First-principles data

According to PBEsol, Fr2ZnF5 in P4/mmm has a shear modulus (Hill average) of 11.39 GPa, a Young's modulus (Hill average) of 29.30 GPa, an elastic constant C11 of 36.82 GPa, an elastic constant C12 of 6.98 GPa, an elastic constant C13 of 18.95 GPa and an elastic constant C33 of 52.25 GPa.

At the WC level, Au$_3$Sn$_4$ in C2/m, no. 12 (remark: without LO-TO splitting) shows a highest zone-center phonon frequency of 155 cm⁻¹.

According to HSE06, Ta$_3$Zr$_5$ in P4/mmm, no. 123 (remark: doubtful: it relaxed to a cell whose proportions differ from the given one's by over 8%) has a theoretical band gap of 0.00 eV.

At the PBEsol level, CuPdIn in C2/m shows a formation energy of -0.27 eV per atom.

At the HSE06 level, rutile germanium dioxide (+2% uniaxial strain along [001]) shows a theoretical smallest direct gap of 3.462 eV. Experimentally, unstrained GeO2 (rutile, P42/mnm) has a band gap of 4.68 eV (10 K, optical absorption).

At the PBEsol+DMFT level, PdSnS$_2$ in R$\bar{3}$m, no. 166 shows a largest lasting moment of a d shell in the paramagnet of 0.131 μB, a largest instantaneous moment of a d shell of 0.879 μB and a mass enhancement of the quasiparticles of 1.158.

At the PET-MAD-S 1.6 (machine-learned potential) level, GaAl$_4$AsSb$_4$ in R3m, no. 160 (-3% biaxial strain in the (0001) plane) (remark: without LO-TO splitting) shows a highest zone-center phonon frequency of 364 cm⁻¹.

At the PET-OMAD-S (machine-learned potential) level, K$_2$MgSiS$_4$ in I$\bar{4}$2m, no. 121 shows a formation energy of -1.20 eV per atom.